DFT results

Ti2GaN (R-3m) (+1.5% shear strain between [1-100] and [0001]) was studied in HSE06 (remark: without LO-TO splitting), where its highest Γ-point phonon frequency equals 619 cm^-1.
Mg2Pd3Sb (P-3m1) (-2.4% biaxial strain in the (0001) plane) was studied in PET-MAD-S 1.6 (machine-learned potential) (remark: without LO-TO splitting), where its highest Γ-point phonon frequency equals 275 cm^-1.
In$_{3}$Al$_{2}$AsSb$_{4}$ (R3m) (0.5 GPa) was studied in PET-MAD-S 1.6+D3(BJ) (machine-learned potential) (remark: without LO-TO splitting), where its highest Γ-point phonon frequency equals 359 cm^-1.
V$_{3}$MoSi$_{2}$ (Cmmm) was studied in HSE06 (remark: without LO-TO splitting), where its highest Γ-point phonon frequency equals 409 cm^-1.
Sn$_{4}$S$_{5}$ (I4/m) was studied in PET-OMAD-S (machine-learned potential) (remark: without LO-TO splitting), where its highest Γ-point phonon frequency equals 211 cm^-1.
Within SevenNet-0 (machine-learned potential), WTiRu$_{2}$C$_{4}$ (Pmm2) (remark: without LO-TO splitting) is found to have a highest Γ-point phonon frequency of 623 cm^-1.
Within PBEsol, Mg$_{2}$Cu$_{3}$S$_{4}$Te (R3m) (-1.5% [0001] uniaxial strain) (remark: without LO-TO splitting) is found to have a highest Γ-point phonon frequency of 409 cm^-1.
Na$_{2}$CdZn$_{3}$AlGaTe$_{8}$ (P1) was studied in MACE-MPA-0 (machine-learned potential) (remark: without LO-TO splitting), where its highest Γ-point phonon frequency equals 296 cm^-1.
Within PBEsol, Ba$_{4}$LiZn (P4/mmm) (remark: without LO-TO splitting) is found to have a highest Γ-point phonon frequency of 238 cm^-1.
Within r2SCAN, magnesium oxide (MgO) (P4$_{2}$/mnm) (-1% [110] uniaxial strain) (remark: doubtful: differences from other cells or methods may come from unequal k-meshes, smearings or other settings; without LO-TO splitting) is found to have a highest Γ-point phonon frequency of 634 cm^-1. As measured, unstrained MgO (rocksalt, Fm-3m) has a highest zone-centre phonon of 401 cm⁻¹ (powder, IR absorption).
Within PET-MAD-S 1.6 (machine-learned potential), ZrPdIn$_{2}$ (P4/mmm) (remark: without LO-TO splitting) is found to have a highest Γ-point phonon frequency of 173 cm^-1.
Within r2SCAN, FeTeSe (Pmn2$_{1}$) (remark: without LO-TO splitting) is found to have a highest Γ-point phonon frequency of 287 cm^-1.
BaMn2Bi2 (I4/mmm) (at 0.5 GPa) was studied in SevenNet-0 (machine-learned potential) (remark: doubtful: it relaxed to a cell whose proportions differ from the given one's by over 8%; without LO-TO splitting), where its highest Γ-point phonon frequency equals 141 cm^-1.
Within PBEsol, ordered CaS$_{0.25}$Se$_{0.75}$ (Cmmm) (ε$_{biax}$ = -3.6% in the (001) plane, all other strains zero) (remark: without LO-TO splitting) is found to have a highest Γ-point phonon frequency of 287 cm^-1.
YSi$_{2}$Ge$_{2}$ (P$\bar{3}$m1) was studied in MACE-MPA-0 (machine-learned potential) (remark: without LO-TO splitting), where its highest Γ-point phonon frequency equals 281 cm^-1.
rhombohedral BaBiO3 (R-3) (+2.25% shear strain between [1-100] and [0001]) was studied in PET-OMAD-S (machine-learned potential) (remark: doubtful: the cells may differ in a second way, such as a distortion that only some of them made, so their differences needn't come from the stated change; without LO-TO splitting), where its highest Γ-point phonon frequency equals 489 cm^-1. Experiment gives unstrained BaBiO3 (monoclinic distorted perovskite, C2/m) a highest zone-centre phonon of 570 cm⁻¹ (Raman scattering).